Calculated properties

| Compound | Space group | Theory | Mean atomic volume [Å^3/atom] | observed |
|---|---|---|---|---|
| K2NiO2 | Pa-3 | r2SCAN+U | 23.6 | K2NiO2 (I4/mmm): volume = 20.06 Å³/atom (diffraction) |
| ZrNb3V7Mo | R3m | DFT-r2SCAN | 15.6 | - |
| Ag4Cd4Ga3AlTe6Se6 | P1 | DFT-r2SCAN | 29.0 | - |
| MgMnGe | Pnma | DFT-r2SCAN | 19.8 | MgMnGe (P4/nmm): volume = 17.14 Å³/atom (diffraction) |